DFT results

| formula | space group | case | method | remark | result | measured |
|---|---|---|---|---|---|---|
| rhombohedral Sn5SSe3Te | R3m, rhombohedral | on the lattice of Ge5SSe3Te | r2SCAN | - | mean nearest-neighbour (NN) spacing 2.871 Å; mean first-shell distance at the Sn site 2.881 Å | - |
| alpha-ThSi2-type LaSi2 | I41/amd | - | r2SCAN | - | bulk resistivity × MFP, c direction 16.15 10⁻¹⁶ Ω m² | - |
| Mg5NbO6 | C2/m | - | r2SCAN | doubtful: a missing or small moment may come from starting with too little spin, or none | mean atomic volume 9.8 Å^3/atom | - |
| orthorhombic Ti2TaAl5 | Pmm2, orthorhombic | - | HSE06 | - | DOS near E_F (about ±0.2 eV) 0.313 states/eV per atom; G_Hill 88.39 GPa; Young's modulus (Voigt–Reuss–Hill average) 215.8 GPa; VRH Poisson's ratio 0.221; longitudinal wave velocity of the polycrystalline aggregate 6.774 km s⁻¹; shear sound speed (polycrystalline) 4.055 km s⁻¹ | - |
| trigonal W2MoGeC4 | P3m1, trigonal | +1% biaxial strain in the (11-20) plane | PBEsol | without LO-TO splitting | maximum zone-center phonon frequency (no LO-TO splitting) 719 cm-1 | - |
| orthorhombic CdHg4Se3Te2 | Imm2, orthorhombic | -0.8% biaxial strain in the (001) plane | SOGGA | - | elastic strain energy 0.526 meV atom⁻¹; average in-plane stress (σ_xx + σ_yy)/2 (tensile > 0) -0.327 GPa | - |
| trigonal HfSnSe2Te2 | P-3m1, trigonal | - | HSE06 | doubtful: it includes the strain energy of another functional's geometry | heat of formation -0.78 eV per atom | - |
| monoclinic MgAg2SnSSe3 | Cm, monoclinic | - | optB88-vdW | - | heat of formation -0.53 eV per atom | - |
| Ba2TaMnO6 | Fm-3m | - | PBEsol | not the ground state | heat of formation -2.77 eV per atom | - |
| KBaTi2O6 | Fm-3m | - | PBEsol | - | lowest q = 0 optical phonon frequency ν_opt (minus sign if imaginary) -111.7 cm-1 | - |
| tetragonal HfZn2Sb | I-4m2, tetragonal | - | MACE-MPA-0 (machine-learned potential) | - | compression modulus 109 GPa | - |
| tetragonal AgSc2In | P4/mmm, tetragonal | - | LAK | - | calculated bandgap 0.00 eV | - |
| orthorhombic Y2Ag2Ga | Cmmm, orthorhombic | - | r²SCAN+rVV10 | - | mean atomic volume 21.9 Å^3/atom | - |
| orthorhombic Na2H4O2BrI | Pmm2, orthorhombic | - | r²SCAN+D3(BJ)-ATM | - | CBM effective mass 0.37 m₀ | - |
| rhombohedral Ge2Bi2STe4 | R3m, rhombohedral | - | r²SCAN+rVV10 | - | lowest q = 0 optical phonon frequency ν_opt (minus sign if imaginary) 25.32 cm-1 | - |
| K2AgOBr | P4/mmm | - | DD-RSH-CAM | - | calculated bandgap 4.05 eV | - |
| monoclinic KZnHgAlS4 | C2, monoclinic | - | r²SCAN+D3(BJ)+SOC | - | calculated bandgap 1.77 eV | - |
| infinite-layer CaCuO2 | - | +2% uniaxial strain along [100] | r2SCAN | - | DOS near E_F (about ±0.2 eV) 0.176 states/eV per atom; mean magnitude of the group velocity on the Fermi surface 6.722 10⁵ m/s; elastic strain energy 3.393 meV atom⁻¹; uniaxial stress (+ tensile, − compressive) 4.560 GPa | - |
| orthorhombic In2Ga2AlN5 | Imm2, orthorhombic | - | PET-OMAD-S+D3(BJ) (machine-learned potential) | - | mean atomic volume 12.5 Å^3/atom | - |
| trigonal AuCu2Sn | P3m1, trigonal | - | PBEsol | - | heat of formation 0.21 eV per atom | - |
| Ba2AlNbO6 | Fm-3m | +1.2% uniaxial strain along [111] | DSH | - | calculated minimum direct band gap 5.543 eV | - |
| L10 TiAl | - | +3.6% shear strain between [001] and [110] | PET-OMAD-S (machine-learned potential) | - | elastic strain energy 6.969 meV atom⁻¹; tangential stress 3.934 GPa | - |
| monoclinic InGa3NAs3 | Pm, monoclinic | +3% biaxial strain in the (010) plane | r2SCAN | - | lowest q = 0 optical phonon frequency ν_opt (minus sign if imaginary) 61.86 cm-1 | - |
| orthorhombic BaAgP | Cmcm, orthorhombic | - | PBEsol | - | mean atomic volume 25.0 Å^3/atom | BaAgP (P63/mmc): volume = 25.76 Å³/atom (diffraction) |